Calculated properties

Compound	Symmetry	System	Method	Remark	Result	experiment
Zn2Sn2P3As	C2	+1% biaxial strain in the (010) plane	GLLB-SC	-	mean electron mass 0.07 electron masses	-
Mo2SeS3	-	sheet, -0.8% uniaxial strain along a shortest lattice vector	HSE06@PBE	-	ionization potential 5.82 eV	-
Pd2Ni3	C2/m	spins ferromagnetic	PW91	-	density of states within about 0.4 eV of the Fermi level 1.497 states/eV per atom; spin polarisation near the Fermi level -64.69 %; largest spin moment on one atom 0.810 μB	-
orthorhombic HgO	-	-	r2SCAN+D3(BJ)	-	hole mass (harmonic mean over directions) 1.256 m_e	-
Sn7Ge2Si7	P3m1	-	DFT (PBEsol)	-	volume 26.2 Å³ per atom	-
aluminum nitride AlN	-	-	rSCAN	-	volume 10.4 Å³ per atom	volume 10.43 Å³/atom (diffraction)
LaCoO2Te	Pmm2	-	LDA+U	-	net moment 0.56 μB per atom	-
strontium zirconium titanium oxide Sr2ZrTiO6	#123	-	DFT (PBEsol)	-	energy of formation -3.31 eV per atom	-
intermetallic NbTaMo2	#123	-	PET-OMAD-S (machine-learned potential)	-	elastic constant C44 40.98 GPa; Poisson's ratio (Hill average) 0.379; longitudinal speed of sound in a polycrystal 4.871 km/s; transverse speed of sound in a polycrystal 2.151 km/s; elastic Debye temperature 285.1 K	-
yttrium scandium aluminum nitride Y2ScAlN4	#166	biaxially strained by +1% in the (10-10) plane	DFT (r2SCAN)	-	computed band gap 0.71 eV	-
GeO2	Fm-3m	-	DFT (r2SCAN)	-	density of states within about 0.2 eV of the Fermi level 0.017 states/eV per atom	-
intermetallic PtNi3Zn4	#146	-	PET-OMat-S (machine-learned potential)	-	lowest optical phonon at the zone centre (negative if imaginary) 51.03 cm⁻¹	-
BiAl3O6	R3	-	DFT (PBE)	-	mean electron mass 0.63 electron masses	-
NbSiC2	#156	-	DFT (PBE)	-	density of states within about 0.4 eV of the Fermi level 0.366 states/eV per atom	-
TiVSiGe	#6	biaxially strained by +1.6% in the (010) plane	PW91	-	density of states within about 0.2 eV of the Fermi level 0.631 states/eV per atom; mean Fermi velocity 3.400 10⁵ m/s	-
intermetallic AuCu2Sn	#38	biaxially strained by +1% in the (001) plane	DFT-LDA	-	density of states within about 0.2 eV of the Fermi level 0.284 states/eV per atom	-
potassium palladium cobalt fluoride K4Pd3CoF12	#2	-	PBE+U	-	energy of formation -2.25 eV per atom	-
SnSiO4	#65	biaxially strained by -0.5% in the (001) plane	DFT-LDA	-	volume 9.5 Å³ per atom	-
intermetallic CoNi2Al3	#123	+2% biaxial strain in (001), no Poisson relaxation	DFT-LDA	-	density of states within about 0.4 eV of the Fermi level 0.505 states/eV per atom; spin polarisation near the Fermi level 2.44 %; largest spin moment on one atom 0.210 μB; energy relative to the unstrained cell 10.82 meV/atom; mean in-plane stress, positive in tension 7.286 GPa	-
magnesium zinc indium oxide MgZnIn4O8	#216	-	DFT (PBE)	-	density 6.060 g/cm³; mean distance to the nearest neighbour 2.097 Å; lattice constant a 9.053 Å; mean distance from the Mg site to its 4 nearest neighbours 2.051 Å	-
zincblende GaBi	-	-	DFT (r2SCAN)	-	volume 32.0 Å³ per atom	-
cobalt nickel silicide Co3NiSi8	#65	under 16 GPa	RPBE	-	computed band gap 0.00 eV	-
lead zirconium oxide PbZrO3	#38	biaxially strained by +1% in the (001) plane	DFT (PBEsol)	-	volume 14.6 Å³ per atom	unstrained PbZrO3 (Amm2): volume 14.36 Å³/atom (diffraction)
tantalum niobium nitride TaNbN2	#187	-	DFT (PBE)	-	elastic constant C13 167.6 GPa; elastic constant C33 626.3 GPa; elastic constant C44 199.8 GPa; Poisson's ratio (Hill average) 0.241; longitudinal speed of sound in a polycrystal 7.166 km/s; transverse speed of sound in a polycrystal 4.188 km/s	-
hafnium niobium oxide HfNbO4	#59	biaxially strained by +1% in the (001) plane	DFT (PBE)	-	longest distance from O to its first shell of neighbours 2.075 Å; strain normal to the (001) plane -0.530 %	-
intermetallic RuAgCu	#156	-	PET-OMat-S (machine-learned potential)	-	energy of formation 0.33 eV per atom	-
SnSi7Ge8	Cm	-	MACE-MPA-0 (machine-learned potential)	without LO-TO splitting	top optical phonon 318 cm⁻¹	-
C14 Laves phase BaMg2	-	-	DFT (PBE)	-	density of states within about 0.4 eV of the Fermi level 0.856 states/eV per atom	-
barium titanium oxide BaTiO3	#20	uniaxial strain ∥ [001]: +1%	DFT (PBE)	-	hole mass (harmonic mean over directions) 1.813 m_e; energy relative to the unstrained cell 0.858 meV/atom; uniaxial stress, positive in tension 2.204 GPa	-
lithium tantalum niobium oxide Li2TaNbO6	#146	-	mBJ	-	hole mass (harmonic mean over directions) 2.496 m_e	-
Ir2NiCuAl4	Cmmm	-	DFT-LDA	-	energy of formation -0.70 eV per atom	-
strontium tin nitride SrSnN2	#129	under 20 GPa	DFT (r2SCAN)	-	lattice constant a 3.824 Å; lattice constant c 7.957 Å; density 6.690 g/cm³; mean distance to the nearest neighbour 2.089 Å	-